Computed values

Within PBEsol, SrCuFeO3 in P2/m is found to have a mean density of states in a window of roughly ±0.4 eV centred on EF of 0.312 states/eV per atom, a spin polarization ratio near the Fermi energy of -81.84 % and a largest single-site spin moment (m_max) of 2.578 Bohr magnetons.

Within r2SCAN, HfSi8TaTi2 in Pm, No. 6 is found to have a mean density of states in a window of roughly ±0.4 eV centred on EF of 0.339 states/eV per atom.

Within PBE, vesignieite BaCu3H2O10V2 in C2/m, No. 12 (+1% biaxial strain in the (010) plane) is found to have a mean density of states in a window of roughly ±0.4 eV centred on EF of 0.433 states/eV per atom, an E_strain of 1.199 meV per atom and a mean biaxial stress (tension positive) of 1.306 GPa.

Al3As8Ta3 in P-6, No. 174 (on the lattice of Al3V3As8) was studied in PBEsol, where its mean density of states in a window of roughly ±0.4 eV centred on EF equals 0.392 states/eV per atom.

Ga4B2N3P3 in P3m1 was studied in r2SCAN+rVV10, where its mean density of states in a window of roughly ±0.4 eV centred on EF equals 0.144 states/eV per atom.

Hf2O8SiW in I-4m2, No. 119 was studied in RPBE (remark: doubtful), where its mean density of states in a window of roughly ±0.4 eV centred on EF equals 0.442 states/eV per atom.

AuAgAl4 in Cccm (on the lattice of AuCuAl4) was studied in PBEsol, where its mean density of states in a window of roughly ±0.4 eV centred on EF equals 0.326 states/eV per atom.

Hf5NbN6 in P-3m1 (+0.5% biaxial strain in the (0001) plane) was studied in r2SCAN, where its mean density of states in a window of roughly ±0.4 eV centred on EF equals 0.307 states/eV per atom, its E_strain equals 0.804 meV per atom and its mean biaxial stress (tension positive) equals 2.502 GPa.

Ge3Ni5 in C2/c, No. 15 (at 10 GPa) was studied in PBEsol, where its mean density of states in a window of roughly ±0.4 eV centred on EF equals 0.503 states/eV per atom.

Within PBEsol, AgAl2Co2Ni in P-4m2, No. 115 is found to have a mean density of states in a window of roughly ±0.4 eV centred on EF of 1.071 states/eV per atom, a spin polarization ratio near the Fermi energy of -61.43 % and a largest single-site spin moment (m_max) of 1.848 Bohr magnetons.

PtSb4 in Ccce, No. 68 was studied in r2SCAN, where its mean density of states in a window of roughly ±0.4 eV centred on EF equals 0.539 states/eV per atom.

Within LDA, Ba2CuO6Tl2 in I4/mmm, No. 139 (remark: doubtful) is found to have a mean density of states in a window of roughly ±0.4 eV centred on EF of 0.137 states/eV per atom.

MoS7SeTa3 in P3m1, No. 156 was studied in revPBE (remark: doubtful), where its mean density of states in a window of roughly ±0.4 eV centred on EF equals 0.471 states/eV per atom.

PbSi5C5Sn in P3m1 was studied in TPSS (remark: doubtful), where its mean density of states in a window of roughly ±0.4 eV centred on EF equals 0.153 states/eV per atom.

Within r2SCAN, GeMo2Si7W2 in P4mm, No. 99 (+2.4% biaxial strain in the (001) plane) is found to have a mean density of states in a window of roughly ±0.4 eV centred on EF of 0.097 states/eV per atom, an E_strain of 23.05 meV per atom and a mean biaxial stress (tension positive) of 10.93 GPa.

B5P6Sc in Amm2, No. 38 was studied in vdW-DF-cx, where its mean density of states in a window of roughly ±0.4 eV centred on EF equals 0.236 states/eV per atom.

Within AM05, HOSb in Fddd, No. 70 (at 9 GPa) is found to have a mean density of states in a window of roughly ±0.4 eV centred on EF of 0.258 states/eV per atom.

TaVSn2S6TeSe in P3m1 (+2.4% biaxial strain in the (0001) plane, other dimensions held) was studied in vdW-DF-cx, where its mean density of states in a window of roughly ±0.4 eV centred on EF equals 0.430 states/eV per atom, its spin polarization ratio near the Fermi energy equals 38.93 % and its largest single-site spin moment (m_max) equals 1.409 Bohr magnetons.

Al5AsBN5 in P3m1, No. 156 was studied in rVV10 (remark: doubtful), where its mean density of states in a window of roughly ±0.4 eV centred on EF equals 0.082 states/eV per atom.

Within PBE, Co3Mn3S8 in R-3m, No. 166 (+1.2% biaxial strain in the (0001) plane) is found to have a mean density of states in a window of roughly ±0.4 eV centred on EF of 0.590 states/eV per atom, a spin polarization ratio near the Fermi energy of 20.34 %, a largest single-site spin moment (m_max) of 2.950 Bohr magnetons, an E_strain of 1.750 meV per atom and a mean biaxial stress (tension positive) of 1.601 GPa.

Within PBEsol, Fe3Y in R-3m, No. 166 is found to have a mean density of states in a window of roughly ±0.4 eV centred on EF of 1.036 states/eV per atom, a spin polarization ratio near the Fermi energy of -14.81 % and a largest single-site spin moment (m_max) of 2.203 Bohr magnetons. Measurements on it find an ordered moment of 1.77 μB (polycrystal, for Fe, 2 K, mean over Fe sites).

HfO4V in I41md, No. 109 was studied in r2SCAN, where its mean density of states in a window of roughly ±0.4 eV centred on EF equals 0.264 states/eV per atom, its spin polarization ratio near the Fermi energy equals 99.93 % and its largest single-site spin moment (m_max) equals 1.032 Bohr magnetons.

MoReS8Sn2 in P3m1, No. 156 was studied in PBE, where its mean density of states in a window of roughly ±0.4 eV centred on EF equals 0.226 states/eV per atom.

Within optB88-vdW, C2Hf3N4Nb3 in Cm, No. 8 is found to have a mean density of states in a window of roughly ±0.4 eV centred on EF of 0.345 states/eV per atom and a relative energy taking the C2/m atomic ordering with 50% unlike-species pairs as zero of -4.605 meV per atom.